Computed values

Compound & Space group & System & Method & Remark & Result & expt. \\
\hline
AgCu2AsTe4 & I-42m & - & PET-OMAD-S (machine-learned potential) & - & elastic constant C44 19.71 GPa; Poisson's ratio (Hill average) 0.370; longitudinal speed of sound in a polycrystal 3.442 km/s; transverse speed of sound in a polycrystal 1.564 km/s; elastic Debye temperature 173.9 K & - \\
InSiP & R3m, no. 160 & - & TM & - & theoretical band gap 0.91 eV & - \\
zinc nitride ZnN₆ & P2₁/c, no. 14 & ε_biax = +0.5% in the (100) plane & HSE06+D3(BJ) & - & theoretical band gap 4.92 eV & - \\
LuAuSSe & R3̄m, no. 166 & - & hybrid DFT (HSE06) & - & theoretical band gap 1.64 eV & - \\
Ga2BAs3 & P3m1 & - & DFT (PBEsol) & without LO-TO splitting & top optical phonon 626 cm-1 & - \\
ordered AuGa₀.₅Al₀.₅O₂ & Pnnm, no. 58 & - & PET-OMAD-S (machine-learned potential) & - & shear modulus (Hill average) 70.28 GPa; Young's modulus (Hill average) 185.8 GPa; Poisson's ratio (Hill average) 0.322; longitudinal speed of sound in a polycrystal 5.171 km/s; transverse speed of sound in a polycrystal 2.650 km/s; elastic Debye temperature 391.5 K & - \\
intermetallic TaVIr₁₀ & C2/m, no. 12 & - & DFT (PBEsol) & doubtful: it relaxed to a cell whose proportions differ from the given one's by over 8% & longitudinal speed of sound in a polycrystal 5.595 km/s; transverse speed of sound in a polycrystal 3.263 km/s; elastic Debye temperature 445.5 K & - \\
Te₂O₃F₂ & P1̄, no. 2 & ε_biax = +2% in the (001) plane & RS-DDH & - & theoretical smallest direct gap 5.665 eV & - \\
NaCuAsO₄ & I4̄, no. 82 & - & DFT (r2SCAN) & - & energy of formation -1.36 eV/atom & - \\
GaAlB₃N₅ & R3m, no. 160 & ε_biax = +1.5% in the (0001) plane, all other strains zero & DFT (PBEsol) & without LO-TO splitting & top optical phonon 1201 cm-1 & - \\
LaFeC & P4/nmm & - & hybrid DFT (HSE06) & - & theoretical band gap 0.00 eV & - \\
Ta2W2Ti & P-1 & - & DFT (r2SCAN) & - & theoretical band gap 0.00 eV & - \\
potassium sodium bismuth bromide KNa₂BiBr₆ & R3, no. 146 & ε_biax = +1.6% in the (0001) plane & hybrid DFT (HSE06) & - & strain normal to the (0001) plane -1.627 % & - \\
ordered Mg₀.₅Cd₀.₅Se₀.₅S₀.₅ & Pmm2, no. 25 & - & DFT (PBEsol) & - & volume 20.0 Å³/atom & - \\
CGe₅Si₂ & Pmm2, no. 25 & - & DFT (r2SCAN) & - & theoretical band gap 0.00 eV & - \\
CsZnP & P63/mmc & - & DFT (PBEsol) & doubtful & static permittivity 13.8 & - \\
ordered Mg₀.₄Cd₀.₄Zn₀.₂Se & Imm2, no. 44 & - & hybrid DFT (HSE06) & - & theoretical smallest direct gap 2.276 eV; hole mass (harmonic mean over directions) 0.661 m_e; shear modulus (Hill average) 18.62 GPa; Young's modulus (Hill average) 49.83 GPa; Poisson's ratio (Hill average) 0.338; longitudinal speed of sound in a polycrystal 4.085 km/s & - \\
ordered Ba₀.₅Sr₀.₅SeO₄ & P3̄m1, no. 164 & - & r2SCAN+D3(BJ)-ATM & - & theoretical band gap 4.74 eV & - \\
Be₂Cd₃S₃Se₂ & R3m, no. 160 & - & DFT (r2SCAN) & doubtful & mean electronic relative permittivity 5.803; long-wavelength refractive index (mean over directions) 2.409 & - \\
Ba3PtN & Pm-3m & - & vdW-DF2 & - & energy of formation -0.68 eV/atom & - \\
K2SeI4 & I4/mmm & - & DFT-LDA & without LO-TO splitting & top optical phonon 160 cm-1 & - \\
copper hafnium antimonide CuHf₂Sb₃ & P4̄m2, no. 115 & - & DFT (PBEsol) & - & volume 21.1 Å³/atom & volume = 22.03 Å³/atom (diffraction) \\
Al3P2As & Pmn21 & - & SOGGA11-X & - & theoretical smallest direct gap 3.791 eV & - \\
NiAl & P63/mmc & - & MS2 & - & volume 13.7 Å³/atom & NiAl (Pm-3m): volume = 11.96 Å³/atom (diffraction) \\